DFT-PBEsol predicts that a neutral S vacancy (site 1 of 7) in CdZn7S7Se (Pm) (32-atom cell) has a calculated largest energy gap near the Fermi level of 1.182 eV and a calculated ε(lowest unoccupied) − ε(highest occupied) of 1.182 eV.
DFT-PBEsol gives a neutral Zn vacancy (VZn) (site 2 of 3) in CdHg₂Zn₃Se₆ (Pmm2) (24-atom cell) a calculated largest energy gap near the Fermi level of 0.217 eV and a calculated ε(lowest unoccupied) − ε(highest occupied) of 0.000 eV.
HISS gives wolframite-type ScTaO₄ a calculated largest energy gap near the Fermi level of 6.686 eV and a calculated ε(lowest unoccupied) − ε(highest occupied) of 6.686 eV.
Measurements on undoped ZnSnO3 (R-3) find a band gap of 3.7 eV (powder, optical absorption). DFT-HSE06 predicts that Co incorporated on the Zn sublattice (CoZn) in ilmenite-type ZnSnO₃ (1 in 8) (remark: doubtful) has a calculated largest energy gap near the Fermi level of 2.451 eV.
DFT-r2SCAN predicts that La incorporated on the Sr sublattice (LaSr) (15-fold site) in Sr₂GeO₄ (Ama2) (1 in 8) has a calculated largest energy gap near the Fermi level of 2.416 eV and a calculated ε(lowest unoccupied) − ε(highest occupied) of 0.715 eV.
DFT-HSE06 predicts that LiAuP2 (C2/m) has a calculated largest energy gap near the Fermi level of 0.750 eV and a calculated ε(lowest unoccupied) − ε(highest occupied) of 0.750 eV.
Measurements on undoped InGaP2 (alloy, F-43m) find a band gap of 1.9 eV (295 K). vdW-DF-C09 predicts that Sn incorporated on the In sublattice (SnIn) (site 1 of 2) in InGaP₂ (Cm) (12.5% Sn) has a calculated largest energy gap near the Fermi level of 0.814 eV and a calculated ε(lowest unoccupied) − ε(highest occupied) of 0.000 eV.
DFT (LDA) predicts that a neutral Al-on-In antisite (site 3 of 3) in In5AlP6 (Pmm2) (24-atom cell) has a calculated largest energy gap near the Fermi level of 0.719 eV and a calculated ε(lowest unoccupied) − ε(highest occupied) of 0.719 eV.
DFT-HSE06 predicts that a neutral O interstitial in Sr2HfPtO6 (C2/m) (30-atom cell) has a calculated largest energy gap near the Fermi level of 3.627 eV and a calculated ε(lowest unoccupied) − ε(highest occupied) of 3.627 eV.
RS-DDH gives AgCu₂VSe₄ (P4̄2m) a calculated largest energy gap near the Fermi level of 1.669 eV and a calculated ε(lowest unoccupied) − ε(highest occupied) of 1.669 eV.
DD-RSH-CAM predicts that B incorporated on the N sublattice (BN) (site 2 of 2) in AgC₄N₃ (Ima2) (16.7% B) (remark: doubtful) has a calculated largest energy gap near the Fermi level of 3.461 eV.
In the lab, undoped CuGaO2 (R-3m) shows a band gap of 2.55 eV (powder, optical absorption). DFT-r2SCAN predicts that Sb incorporated on the Ga sublattice (SbGa) in 3R-CuGaO₂ (14.3% Sb) has a calculated largest energy gap near the Fermi level of 1.622 eV and a calculated ε(lowest unoccupied) − ε(highest occupied) of 1.622 eV.
DFT-HSE06 gives a 2D slab of Cu₂SnBr₆ a calculated largest energy gap near the Fermi level of 2.864 eV and a calculated ε(lowest unoccupied) − ε(highest occupied) of 1.544 eV.
r2SCAN+rVV10 gives In incorporated on the Al sublattice (InAl) (site 5 of 8) in Al₈As₇Sb (Cm) (1 in 16) a calculated largest energy gap near the Fermi level of 1.412 eV and a calculated ε(lowest unoccupied) − ε(highest occupied) of 1.412 eV.
evGW0@r2SCAN predicts that Sb incorporated on the Se sublattice (SbSe) (next to 5 Ba and 1 Ca) in Ba₃CaSe₄ (Cmmm) (1 in 16) (remark: doubtful) has a calculated largest energy gap near the Fermi level of 1.210 eV.
r2SCAN+rVV10 gives Cd incorporated on the In sublattice (CdIn) (site 2 of 2) in KYIn₂Cl₆ (R3) (1 in 6) (remark: doubtful: it relaxed to a cell whose proportions differ from the given one's by over 8%) a calculated largest energy gap near the Fermi level of 1.569 eV and a calculated ε(lowest unoccupied) − ε(highest occupied) of 0.575 eV.
Experimentally, undoped InGaZnO4 (R-3m) has a band gap of 3.5 eV (single crystal). r2SCAN+rVV10 predicts that Br substituting for O (next to 3 Ga) in InGaZnO4 (R3m) (1 in 28) has a calculated largest energy gap near the Fermi level of 1.603 eV and a calculated ε(lowest unoccupied) − ε(highest occupied) of 0.000 eV.
vdW-DF2 gives La₃AgSiSe₇ (P6₃) a calculated largest energy gap near the Fermi level of 1.676 eV and a calculated ε(lowest unoccupied) − ε(highest occupied) of 1.676 eV.
DSH predicts that a neutral As antisite on the In site (AsIn) (site 4 of 4) in In₄Al₂P₃As₃ (P3m1) (48-atom cell) has a calculated largest energy gap near the Fermi level of 0.697 eV and a calculated ε(lowest unoccupied) − ε(highest occupied) of 0.697 eV.
DFT-HSE06 gives a neutral Na vacancy (VNa) in NaIn₂GaI₄ (P2/m) (32-atom cell) (remark: doubtful: the k-mesh, or the interpolation on it, may be too coarse) a calculated largest energy gap near the Fermi level of 1.460 eV.
HSEsol gives V substituting for Mo in MoOCl4 (I4) (1 in 4) a calculated largest energy gap near the Fermi level of 1.998 eV, a calculated ε(lowest unoccupied) − ε(highest occupied) of 1.998 eV, a net spin magnetisation per cell of 1 μ_B and a max. atomic spin moment ms of 0.429 μ_B.
DFT-PBEsol predicts that a neutral Ge vacancy in PbGeP2O8 (C2/c) (48-atom cell) has a calculated largest energy gap near the Fermi level of 3.617 eV and a calculated ε(lowest unoccupied) − ε(highest occupied) of 0.000 eV.
When undoped BAs (cubic (zinc blende), F-43m) is measured, the band gap is 1.82 eV (single crystal, 300 K, UV-visible absorption). DFT-HSE06 predicts that Cl substituting for As in cubic BAs (F-43m) (1 in 27) has a calculated largest energy gap near the Fermi level of 0.739 eV and a calculated ε(lowest unoccupied) − ε(highest occupied) of 0.099 eV.
CAM-B3LYP gives Al incorporated on the Ge sublattice (AlGe) in K₂MnGeF₆ (R3̄) (1 in 4) a calculated largest energy gap near the Fermi level of 4.390 eV and a max. atomic spin moment ms of 4.431 μ_B.
As measured, SiC (R3m) has a band gap of 2.9 eV (15R, 300 K). PBE0 gives 15R-SiC a calculated largest energy gap near the Fermi level of 3.603 eV and a calculated ε(lowest unoccupied) − ε(highest occupied) of 3.603 eV.
DFT-PBEsol predicts that MgSnF₆ (R3̄) has a calculated largest energy gap near the Fermi level of 5.195 eV and a calculated ε(lowest unoccupied) − ε(highest occupied) of 5.195 eV.
DFT-PBEsol predicts that Zr substituting for Sc (site 2 of 3) in Sc5GaN6 (C2/m) (1 in 15) has a calculated largest energy gap near the Fermi level of 0.309 eV and a calculated ε(lowest unoccupied) − ε(highest occupied) of 0.000 eV.
In experiments on undoped Ag0.5In0.5ZnS2 (alloy), the optical gap is 1.95 eV (solid solution of ZnS and AgInS2). AK13 predicts that Se substituting for S in AgZn2InS4 (I-42m) (1 in 16) has a calculated largest energy gap near the Fermi level of 2.293 eV and a calculated ε(lowest unoccupied) − ε(highest occupied) of 2.293 eV.
Experimentally, undoped GeSe2 (P21/c) has a band gap of 2.74 eV (at an unstated temperature). DFT-HSE06 gives Ta incorporated on the Ge sublattice (TaGe) in cristobalite-like GeSe₂ (I4̄2d) (1 in 10) a calculated largest energy gap near the Fermi level of 0.929 eV, a calculated ε(lowest unoccupied) − ε(highest occupied) of 0.785 eV, a net spin magnetisation per cell of 1 μ_B and a max. atomic spin moment ms of 0.528 μ_B.
mBEEF predicts that As incorporated on the S sublattice (AsS) (5-fold site) in Ba₆ZrS₈ (Fm3̄m) (1 in 16) has a calculated largest energy gap near the Fermi level of 1.644 eV and a calculated ε(lowest unoccupied) − ε(highest occupied) of 0.000 eV.
DFT-HSE06 predicts that the neutral Ga self-interstitial (Gaᵢ) in NaBaGaF₆ (P312) (27-atom cell) has a calculated largest energy gap near the Fermi level of 2.586 eV, a calculated ε(lowest unoccupied) − ε(highest occupied) of 1.783 eV, a net spin magnetisation per cell of 1 μ_B and a max. atomic spin moment ms of 0.138 μ_B.
Measurements on undoped ZnTe (F-43m) find a band gap of 2.26 eV. vdW-DF-cx gives S incorporated on the Te sublattice (STe) in sphalerite ZnTe (6.25% S) a calculated largest energy gap near the Fermi level of 1.150 eV and a calculated ε(lowest unoccupied) − ε(highest occupied) of 1.150 eV.